Computed values

Calculations on AgHTa2O6 (#146) with PBE yield a computed band gap of 2.34 eV. With HSEsol, we obtain for GaBP2 (#115) a computed band gap of 1.05 eV. With PBEsol, we obtain for AuCuSn2 (#44) a computed band gap of 0.00 eV. Calculations on FeMn7C2 (#123) with r²SCAN yield a computed band gap of 0.00 eV. Calculations on wurtzite mercury selenide (#186) with AM05 yield a computed band gap of 0.00 eV. When HgSe (F-43m) is measured, the band gap is 0.0 eV (zero-gap material). With PBE, we obtain for W3MoO12 (#107) (+1% biaxial (001) strain at constant perpendicular cell length) a computed band gap of 0.30 eV. Calculations on PbSe (F-43m) with PBE0 yield a computed band gap of 1.79 eV. As measured, PbSe (Fm-3m) has a band gap of 0.27 eV (powder, diffuse reflectance). Calculations on Pb2SiC (#8) with PBE yield a computed band gap of 0.00 eV.